* AlFe3La2Si (space group P2_1/c): GGA-PBE average volume per atom 20.3 Å³/atom
* ordered W0.5Mo0.5 (space group I4_1/amd): vdW-DF2 average volume per atom 16.9 Å³/atom
* NbTaLi2O6 (space group R3), +2.4% biaxial strain in the (0001) plane: LAK average volume per atom 11.2 Å³/atom
* TiGa2O5 (space group C2/c), -0.8% uniaxial strain along [010]: optB88-vdW average volume per atom 10.5 Å³/atom
* Si5C3Ge2 (space group R3m), at 5 GPa: GGA-PBEsol average volume per atom 13.0 Å³/atom
* ordered In0.4Al0.6As (space group R3m): PET-OMat-S+D3(BJ) (machine-learned potential) average volume per atom 24.9 Å³/atom
* B2NP (space group R3m): SevenNet-0 (machine-learned potential) average volume per atom 8.7 Å³/atom
* wurtzite silver monoiodide, started as wurtzite: PBE+D3(BJ) average volume per atom 34.3 Å³/atom; vs expt.: volume = 34.03 Å³/atom (diffraction)
* PbIn2O4 (space group Ama2): GGA-PBEsol average volume per atom 18.1 Å³/atom
* ScCu3Se3 (space group R-3), +1.5% biaxial strain in the (0001) plane: GGA-PBEsol average volume per atom 18.2 Å³/atom
* GeBiSb3Se7 (space group P3m1): DFT-LDA average volume per atom 24.9 Å³/atom
* GaAlP2 (space group P-4m2), -1.2% biaxial strain in the (110) plane: GGA-PBEsol average volume per atom 20.0 Å³/atom
* L12 MnPd3 (space group Pm-3m): SevenNet-0 (machine-learned potential) average volume per atom 15.2 Å³/atom; vs expt.: MnPd3 (I4/mmm): volume = 14.83 Å³/atom (diffraction)
* ordered Sn0.5Si0.5O2 (space group Pmn2_1), -1.2% biaxial strain in the (001) plane: PET-MAD-S 1.6 (machine-learned potential) average volume per atom 9.8 Å³/atom
* brookite TiO2 (space group Pbca), -1% uniaxial strain along [001]: Buckingham (force field) average volume per atom 10.5 Å³/atom; vs expt.: unstrained TiO2 (Pbca): volume = 10.72 Å³/atom (diffraction)
* GaIn2As3 (space group P3m1): GGA-PBEsol average volume per atom 26.4 Å³/atom
* NaZnSb (sodium zinc antimonide) (space group P4/nmm): PET-OMAD-S (machine-learned potential) average volume per atom 23.8 Å³/atom; vs expt.: volume = 24.61 Å³/atom (diffraction)
* SiO2 (space group P3121), +1.2% biaxial strain in the (0001) plane: GGA-PBEsol average volume per atom 13.1 Å³/atom; vs expt.: unstrained SiO2 (P3221): volume = 12.55 Å³/atom (diffraction)
* SnC (tin monocarbide) (space group P6_3mc), -1.6% uniaxial strain along [1-100]: PET-MAD-S 1.6 (machine-learned potential) average volume per atom 15.9 Å³/atom
* MgZnHfSnO6 (space group R3), +2.4% uniaxial strain along [0001]: r2SCAN meta-GGA average volume per atom 11.4 Å³/atom
* Mg3SbBi (space group P3m1): PBE+D3(BJ) average volume per atom 26.2 Å³/atom
* FeMg2ClBr5 (space group P3m1): rVV10 average volume per atom 25.5 Å³/atom
* alpha-titanium: MEAM (force field) average volume per atom 17.6 Å³/atom; vs expt.: volume = 17.64 Å³/atom (diffraction)
* Al3Ga5P4As4 (space group R3m), +1% biaxial strain in the (10-10) plane: GGA-PBEsol average volume per atom 21.8 Å³/atom